Computed values

| Compound | Space group | System | Method | Remark | Result | lab value |
|---|---|---|---|---|---|---|
| MnP2Ru | P21/m | -4.5% biaxial strain in the (100) plane | PBEsol | - | electronic density of states near the Fermi level (within about 0.2 eV) 0.356 states/eV per atom; energy difference ΔE with respect to the unstrained lattice 69.72 meV/atom; mean biaxial stress (tension positive) -21.42 GPa | - |
| delta-tantalum mononitride | - | - | revPBE | doubtful | electronic density of states near the Fermi level (within about 0.2 eV) 0.388 states/eV per atom | - |
| NiRuSi4 | R-3m | at 12 GPa | PBE | - | V/N 13.4 A^3/atom | - |
| AgZr2 | Cmmm | - | PET-MAD-S 1.6 (machine-learned potential) | - | heat of formation 0.04 eV atom⁻¹ | - |
| wurtzite GaAs | P63mc | - | PBEsol | - | second-order elastic constant C33 152.9 GPa; second-order elastic constant C44 34.54 GPa | - |
| SiP | - | sheet, on the lattice of GeP | HSE06@PBE | - | calculated smallest direct gap 2.417 eV | - |
| PtS6Sn2 | P-3m1 | - | PBE+D3(BJ) | - | lattice parameter along the a axis 3.632 Å; unit-cell parameter c 16.41 Å; density 5.534 g cm⁻³; average nearest-neighbour interatomic distance 2.517 Å | - |
| Cu2O | Pn-3m | - | PBE0 | - | calculated smallest direct gap 2.740 eV | band gap 2.1 eV (298 K) |
| MoN2Zr | P-3m1 | - | PBEsol | - | electronic density of states near the Fermi level (within about 0.2 eV) 0.312 states/eV per atom | - |
| gamma-NOTa | - | -0.8% uniaxial strain along [001] | PBEsol | - | CBM effective mass 1.12 mₑ | - |
| LiYSi2O6 | P4/mmm | at 4 GPa | PBEsol | - | V/N 8.8 A^3/atom | - |
| Y2FeAlO6 | Fm-3m | at 5 GPa | PBE | - | lattice parameter along the a axis 7.390 Å; density 5.869 g cm⁻³; average nearest-neighbour interatomic distance 1.994 Å; minimum first-shell distance around O 1.836 Å; maximum first-shell O–neighbour separation r_max 1.859 Å; volumetric change -2.309 % | - |
| tantalum(V) oxide (Ta2O5) | Cmmm | - | PBE0+D3(BJ) | - | calculated bandgap 4.35 eV | Ta2O5 (phase not stated): band gap 4.0 eV (approximate) |
| In4SSeTe2 | Pm | - | MACE-MPA-0+D3(BJ) (machine-learned potential) | without LO-TO splitting | highest-frequency Γ mode without LO–TO splitting 252 cm-1 | - |
| ClPZn2 | - | 2D sheet | PBEsol | - | average in-plane Young's modulus Y_2D 45.45 N/m | - |
| AlCo2Cu2In | P-6m2 | - | PBE | - | V/N 13.5 A^3/atom | - |
| AgCu2Sb | P3m1 | -0.75% uniaxial strain along [11-20] | PBE | - | electronic density of states near the Fermi level (within about 0.4 eV) 0.371 states/eV per atom; energy difference ΔE with respect to the unstrained lattice 0.115 meV/atom; uniaxial stress (+ tensile, − compressive) -0.276 GPa | - |
| C2HfMo | P4/mmm | on the lattice of TaMoC2 | MACE-MPA-0 (machine-learned potential) | without LO-TO splitting | highest-frequency Γ mode without LO–TO splitting 642 cm-1 | - |
| Co3Pt2Re3 | Amm2 | - | PBE | - | electronic density of states near the Fermi level (within about 0.2 eV) 0.847 states/eV per atom; degree of spin polarisation around E_F -10.07 %; largest local spin magnetic moment μ_spin 1.423 Bohr magnetons | - |
| CGe3Si4 | Pm | +2.4% uniaxial strain along [001] | GFN1-xTB (tight binding) | - | energy difference ΔE with respect to the unstrained lattice 5.428 meV/atom; uniaxial stress (+ tensile, − compressive) 3.574 GPa | - |
| GaInSe3 | R3c | - | SevenNet-0 (machine-learned potential) | without LO-TO splitting | highest-frequency Γ mode without LO–TO splitting 240 cm-1 | - |
| S4SnSr2 | Ama2 | -2.4% biaxial strain in the (010) plane | PBEsol | - | CBM effective mass 0.44 mₑ | - |
| MoNbS4 | P-3m1 | +1.6% biaxial strain in the (0001) plane | r2SCAN+D3(BJ) | - | energy difference ΔE with respect to the unstrained lattice 7.565 meV/atom; mean biaxial stress (tension positive) 4.091 GPa | - |
| zinc-blende ZnS | - | -1.6% uniaxial strain along [001] | Stillinger-Weber (force field) | - | V/N 19.7 A^3/atom | unstrained ZnS (F-43m): volume 20.51 Å³/atom (diffraction) |
| Co7IrSi4 | Pmm2 | - | PBEsol | - | heat of formation -0.45 eV atom⁻¹ | - |
| AgNi | Cmmm | - | PBEsol | - | density 10.12 g cm⁻³; average nearest-neighbour interatomic distance 2.600 Å; lattice parameter along the a axis 2.810 Å; lattice constant b 4.448 Å; unit-cell parameter c 4.375 Å; average nearest-neighbor distance at the 10-coordinate Ni site 2.654 Å | - |
| ordered TiGe0.25Si1.75 | C2 | +1.5% uniaxial strain along [001] | PBEsol | - | electronic density of states near the Fermi level (within about 0.4 eV) 0.366 states/eV per atom; energy difference ΔE with respect to the unstrained lattice 3.641 meV/atom; uniaxial stress (+ tensile, − compressive) 5.605 GPa | - |
| GaS | - | sheet | PBE0 | - | calculated smallest direct gap 3.958 eV | - |
| anatase hafnium dioxide | - | - | GW (G0W0@PBE) | - | calculated bandgap 6.35 eV | HfO2 (phase not stated): band gap 5.5 eV |
| gallium(III) nitride (GaN) | - | - | r2SCAN | - | incompressibility 197 GPa | bulk modulus 194 GPa (hexagonal, Voigt average of measured single-crystal stiffnesses) |
| AuLi2P | Cmcm | - | PBE+D3 | without LO-TO splitting | highest-frequency Γ mode without LO–TO splitting 466 cm-1 | - |
| AlBP2 | P-3m1 | - | PBE+D3(BJ) | - | heat of formation 0.05 eV atom⁻¹ | - |